Simulation summary

Bi-I, under biaxial strain of +2% in the (10-10) plane, other dimensions fixed by PET-OMAD-S (machine-learned potential) → total energy per atom referenced to zero strain 6.115 meV/atom, mean in-plane stress σ_∥ (positive = tensile) 1.340 GPa
WS3 (space group Pm-3m) by PET-OMat-S (machine-learned potential) → ΔE_f 0.00 eV per atom
NaBeP (space group P63/mmc, No. 194) by DFT-r2SCAN → volume per atom 17.0 Å³ per atom
BiNiO3 (space group Pm-3m, No. 221) by DFT-r2SCAN → density ρ 9.692 g/cm3, average nearest-neighbor distance 2.048 Å, unit-cell edge length a 3.782 Å, shortest distance between bismuth and a neighbouring atom 2.674 Å
LaCuGa3 (space group I4mm, No. 107), +1% axial strain in the [110] direction by WC → volume per atom 18.9 Å³ per atom; vs experiment: unstrained LaCuGa3 (I4mm): volume = 19.17 Å³/atom (293 K, diffraction)
Ca2Nb2SnGe (space group Cmcm), +0.5% uniaxial strain along [010] by DFT-r2SCAN → N(E) within ~0.4 eV of E_F 0.607 states/eV per atom, total energy per atom referenced to zero strain 0.150 meV/atom, σ (uniaxial, tension positive) 0.410 GPa
Ti2Cr2N3 (space group I4/mmm) by DFT-r2SCAN → volume per atom 9.7 Å³ per atom
Cd3HgS4 (space group Amm2, No. 38) by DD-PBE0 → theoretical E_g 1.62 eV
Au6InSn (space group Cmmm) by r²SCAN-L (remark: doubtful: it includes the strain energy of another functional's geometry) → ΔE_f -0.06 eV per atom
Sn4Cd2STe5 (space group P3m1, No. 156) by DFT (LDA) → theoretical E_g 0.00 eV
RuCo3Ni3 (space group R3m) by PBEsol+DMFT → long-time d-shell moment in the paramagnet (maximum over sites) 0.956 Bohr magnetons, max. instantaneous d moment 1.688 Bohr magnetons, quasiparticle mass renormalisation 2.235
UAs (space group Pm-3m, No. 221) by DFT-PBEsol → N(E) within ~0.2 eV of E_F 2.359 states/eV per atom, avg. Fermi velocity v_F 1.355 10⁵ m/s, spin polarization P close to the Fermi level 81.03 %, Voigt–Reuss–Hill shear modulus 31.57 GPa, E_Hill 86.49 GPa, elastic stiffness coefficient c11 179.7 GPa